1. Eu2OTe in R-3m, +2.4% uniaxial strain along [11-20]: DFT-PBE (remark: doubtful) near-Fermi-level density of states (DOS, window half-width ≈ 0.2 eV) 0.562 states/eV per atom, spin polarisation in the vicinity of the Fermi level 95.12 %
2. InAsO4 in Cmmm: DFT-r2SCAN calculated minimum direct energy gap 0.775 eV
3. CsNaCl₂ in Cmcm: TPSS calculated minimum direct energy gap 5.260 eV
4. MgZnO2 in P-6m2, +0.8% uniaxial strain along [0001]: PBEsol+D3(BJ) calculated band-gap energy 1.2 eV [observed: MgZnO2 (alloy, P63mc): band gap 4.5 eV (film)]
5. Rb₂LiBiCl₆ in P4/mmm: PBEsol+D3(BJ) effective mass of electrons 0.20 m_e
6. NbW₂ZrSe₈ in P3m1: DFT-r2SCAN calculated band-gap energy 0.0 eV
7. LaBiFe₂O₆ in R32, at 7.5 GPa: SCAN calculated band-gap energy 0.0 eV [observed: LaBiFe2O6 (orthorhombic perovskite, Pnma) at ambient pressure: band gap 2.17 eV (ceramic, UV-Vis-NIR diffuse reflectance)]
8. GaAlNP in P3m1, -1.2% uniaxial strain along [11-20]: PET-OMat-S (machine-learned potential) average volume per atom 16 Å^3/atom
9. Sb₂S₃ in R-3m: SevenNet-0+D3(BJ) (machine-learned potential) bulk modulus K 45 GPa [observed: Sb2S3 (Pnma): bulk modulus 27.2 GPa (300 K, synchrotron powder XRD)]
10. antifluorite Be₂C: DFT-r2SCAN effective mass of electrons 0.29 m_e
11. YGaN₂ in P4/mmm: DFT-r2SCAN lowest q = 0 optical phonon frequency ν_opt (minus sign if imaginary) -282.5 1/cm
12. Cd₄HgS₅ in Imm2: HSE06@PBE calculated minimum direct energy gap 1.659 eV